Calculated properties

| Compound | Space group | System | experiment | Method | Remark | Total magnetic moment per atom [μB per atom] |
|---|---|---|---|---|---|---|
| Pt3Ni5 | I-4m2 | on the lattice of Pt3Pd5 | - | GGA-PBEsol | - | 0.6 |
| FeCo3Ge | Cmcm | at 2 GPa | - | GGA-PBEsol | - | 1.3 |
| Ti₃VS₃Se₅ | P3m1, no. 156 | - | - | LDA | - | 0.0 |
| Mg₂TiPN₄ | Fmm2, no. 42 | - | - | HSE | - | 0.0 |
| CaMnCl₆ | R3̄, no. 148 | - | - | WC | - | 0.4 |
| CrRh₆Sn | P4/mmm, no. 123 | - | - | rVV10 | - | 0.1 |
| Li₁₄Mn₂O₉ | P3̄, no. 147 | - | - | r²SCAN | - | 0.4 |
| fct CoPt | - | - | net moment 1.2 μB/atom | PBEsol+SOC | - | 1.1 |
| YMnCoGe₂ | I4̄m2, no. 119 | - | - | r²SCAN | - | 0.7 |
| Mn₂Ag₂AsS₆ | C2/m, no. 12 | C2/m-type order, 56% pairs of dissimilar atoms | - | r²SCAN | doubtful: the cells may differ in a second way, such as a distortion that only some of them made, so their differences needn't come from the stated change | 0.6 |
| CrRuP | Pnma, no. 62 | biaxially strained by +1.6% in the (001) plane | - | r²SCAN | - | 0.0 |
| KCoBr3 | P63/mmc | spins ferromagnetic | - | r²SCAN+rVV10 | - | 0.6 |
| CoNiF₅ | C2/c, no. 15 | - | - | r²SCAN | - | 0.3 |
| Mo₃Co₄Sn₂ | P3̄m1, no. 164 | - | - | WC | - | 0.7 |
| MnRhCoSi | F4̄3m, no. 216 | biaxially strained by -1% in the (001) plane | - | GGA-PBEsol | - | 1.2 |
| Ca2Co3Zn | R-3m | - | - | GGA-PBEsol | - | 0.5 |